Formula	Symmetry	Functional	Volume [A^3/atom]	experimental value
Ga5AgMg6	Cmmm	DFT (r2SCAN)	18.3	-
W2GdKO8	C2/c	r2SCAN+U	13.4	-
double perovskite WFeCa2O6	P21/c	r2SCANh	11.7	-
Cs2N2O5	Ima2	r2SCAN+rVV10	18.4	-
CoZr6As2	P-62m	DFT-PBEsol	18.7	-
V5Sr3O12	Ia-3d	r2SCAN+U	12.9	-
TiIrZn2	Pmmn	DFT (r2SCAN)	14.2	-
ScSe3	Cmcm	r2SCAN+D4	21.1	-
BaHgO2	R-3m	DFT (r2SCAN)	23.8	BaHgO2 (P6322): volume = 20.59 Å³/atom (diffraction)
chalcophanite (ZnMn3O7·3H2O)	-	r2SCAN+U+rVV10	8.3	volume = 8.52 Å³/atom (diffraction)
Zr4BN2	C2/m	r2SCAN+rVV10	14.7	-
NaCl-type HgPo	-	DFT (r2SCAN)	30.6	volume = 30.52 Å³/atom (diffraction)
KPN2	I-42d	r2SCAN+rVV10	12.3	-
HfRb2F6	P-3m1	DFT (r2SCAN)	17.1	volume = 17.43 Å³/atom (diffraction)
AuRbS3	C2/c	DFT (r2SCAN)	28.5	-
Ba3Ga3Ge2TaO14	P321	hybrid DFT (HSE06)	14.7	-